DFT results

Crystal & Symmetry & Case & measured & Functional & Remark & Theoretical band gap [eV] \\
\hline
BeO2Zn & #156 & - & - & HSE06 & - & 3.79 \\
Ge2BiSb3Te8 & Cm & at 3 GPa & - & HSE03 & - & 0.00 \\
C2SiZr & #156 & +2% biaxial strain parallel to (0001) & - & HSE06 & - & 1.53 \\
ScGe2GaTe5 & P3m1 & on the lattice of ScGe2SbTe5 & - & LDA & - & 0.00 \\
Al2Cu4Pt & #160 & +0.8% strain applied along the [0001] axis & - & PBEsol & - & 0.00 \\
Cu10HfSr & #191 & +1.5% biaxial (10-10) strain at constant perpendicular cell length & - & PBEsol & - & 0.00 \\
CHfSeZr & #160 & +2.4% biaxial (0001) strain at constant perpendicular cell length & - & WC & - & 0.00 \\
AgInAsCl & I212121 & +2% biaxial strain in the (001) plane & - & HSE06@PBE & - & 0.94 \\
Al2BiLaO6 & #132 & -3% biaxial (001) strain at constant perpendicular cell length & - & HSE06@PBE & - & 4.18 \\
Ge9Si7 & P3m1 & - & - & HSE06@PBE & doubtful: the step to a band edge, which was taken from another method's bands, may not hold here & 0.74 \\
AlGa3N4 & #12 & - & AlGa3N4 (alloy, P63mc): band gap 3.95 eV (film, 106 nm, 300 K, spectroscopic ellipsometry) & r²SCAN & - & 1.88 \\
AgSn2 & #225 & - & - & PBEsol+SOC & - & 0.00 \\
antiperovskite CInLa3 & - & - & - & WC & - & 0.00 \\
Be3O4Zn & #38 & +2.25% strain applied along the [010] axis & - & HSE06@PBE & - & 5.39 \\
wurtzite GaN & - & - & band gap 3.4 eV (wurtzite, at Γ) & HSEsol & - & 3.20 \\
GaTe2Tl & #140 & -1.5% strain applied along the [001] axis & unstrained GaTe2Tl (I4/mcm): band gap 1.2 eV (indirect) & HSE06@PBE & - & 0.58 \\
Mg3PbS4 & #160 & - & - & BLYP & - & 1.60 \\
MgO2Zn & #156 & P3m1 ordering, 38% unlike pairs & MgO2Zn (alloy, P63mc): band gap 4.5 eV (film) & r²SCAN & - & 2.00 \\
high cristobalite (O2Si) & - & at 1.5 GPa & O2Si (phase not stated) at ambient pressure: band gap 9.2 eV & HSE06 & - & 7.08 \\
CdO4Zn3 & #156 & +0.75% biaxial strain parallel to (0001) & CdO4Zn3 (alloy, P63mc): band gap 2.46 eV (film, near-band-edge luminescence) & HSE06@PBE & - & 1.74 \\
HfN4Si2 & #6 & - & - & HSE06@PBE & - & 3.73 \\
CuO & #186 & at 2.5 GPa & - & PBEsol & - & 0.00 \\
Ga2S2Se & #44 & - & - & r²SCAN & - & 0.88 \\
Ge7Si & #38 & -1% strain applied along the [010] axis & - & PBE & - & 0.00 \\
Au2ClI5Rb2 & #8 & -2% biaxial strain parallel to (100) & - & HSE06@PBE & - & 0.81 \\
Co3Pd & #44 & collinear AFM, moments changing sign from one (100) plane to the next & - & PBE & - & 0.00 \\
WMoSSe3 & Cm & -2.4% biaxial strain in the (100) plane, other dimensions held & - & PBE+D3(BJ) & - & 0.82 \\
RuCoNiGe6 & P3m1 & - & - & PBEsol & - & 0.00 \\
CaHf3O9Sr2 & #123 & - & - & HSE03 & - & 5.09 \\
antiperovskite OSnSr3 & - & - & - & HSE06 & - & 0.00 \\
CdS3SeZn3 & #160 & +3% biaxial (0001) strain at constant perpendicular cell length & - & HSE06@PBE & - & 2.22 \\
Al2AsSb & #160 & +2.4% biaxial strain parallel to (10-10) & - & LDA & - & 0.21 \\